First-principles data

HLE17 predicts that Ga2S5 (space group I4/m) (remark: doubtful) has an electron effective mass m* of 0.46 mₑ.
DFT-HSE06 predicts that Ti6Ge2Si (space group P-62m) has an average DOS within approximately ±0.2 eV of the Fermi level of 0.368 states/eV per atom.
DFT-PBEsol gives WPtAg (space group P4/nmm) a lattice parameter a of 2.776 Å, a unit cell dimension c of 12.21 Å, a crystal density of 17.19 g/cm3 and an avg. NN distance rNN of 2.724 Å.
When YbOCl (R-3m) is measured, a = 3.725, c = 27.84 Å (powder, X-ray diffraction). r2SCAN+D3(BJ) predicts that YbOCl (space group R-3m) (remark: doubtful: two programs disagree under rVV10) has a lattice parameter a of 3.723 Å and an avg. NN distance rNN of 2.398 Å.
DFT-PBEsol predicts that GaAlSb2 (space group R3m) (remark: without LO-TO splitting) has a highest Γ-point phonon frequency of 330 cm-1.
PET-MAD-S 1.6 (machine-learned potential) gives Al2WO6 (space group P-31m) (under 10 GPa) a lattice thermal conductivity at room temperature, averaged over x, y and z of 31.30 W/(m K), a lattice thermal conductivity κ⊥ (normal to c) at room temperature of 30.04 W/(m K), a c-axis phonon thermal conductivity κph at room temperature of 33.84 W/(m K) and an average lattice thermal conductivity of the isotopically pure crystal at room temperature of 31.72 W/(m K).
optB86b-vdW gives ZrNbAl4 (space group F-43m) a computed energy gap of 0.0 eV.
DFT-r2SCAN gives CaZn2AlSi (space group Imm2) a formation energy per atom of -0.4 eV per atom.
DFT-HSE06 predicts that GaB4N4Sb (space group Imm2) has a formation energy per atom of -0.1 eV per atom.
mBJ gives MgVO2 (space group C2/m) an electron effective mass m* of 1.57 mₑ.
DFT-r2SCAN predicts that Li2V2Se5S (space group P1) (remark: doubtful) has an electron effective mass m* of 1.62 mₑ.
DFT-PBEsol predicts that MgAg2PbS4 (space group P-42m) (remark: without LO-TO splitting) has a highest Γ-point phonon frequency of 332 cm-1.
MACE-MPA-0 (machine-learned potential) predicts that MgZn5O6 (space group P-3m1) has an isotropic shear modulus μ (Hill approximation) of 69.30 GPa, an E_VRH of 183.7 GPa, a second-order elastic constant C11 of 285.7 GPa, a second-order elastic constant C12 of 127.8 GPa, a second-order elastic constant C13 of 113.2 GPa and a second-order elastic constant C33 of 299.6 GPa.
HSE06+D3(BJ) predicts that Ga2Al2Te3S3 (space group Cm) has a hole conductivity effective mass (directional harmonic mean) of 0.475 mₑ, an isotropic shear modulus μ (Hill approximation) of 26.42 GPa, an E_VRH of 65.81 GPa, a highest phonon frequency at q = 0 for the cell used in the calculation of 402.6 cm-1, a mixing energy relative to GaAlS3 and GaAlTe3 in the Cmc21 structure of 47.90 meV/atom and a Poisson's ratio from the Hill-averaged bulk and shear moduli of 0.246.
revTPSS gives ZrMoSe2Te2 (space group P2/m) a magnetic moment of 0.1 μB/atom.
DFT-r2SCAN predicts that HfTaAl (space group Ima2) has an average DOS within approximately ±0.2 eV of the Fermi level of 0.414 states/eV per atom, an unscreened plasma energy averaged over polarisation directions of 2.929 eV and a (ρλ)_avg over directions of 23.55 10⁻¹⁶ Ω m².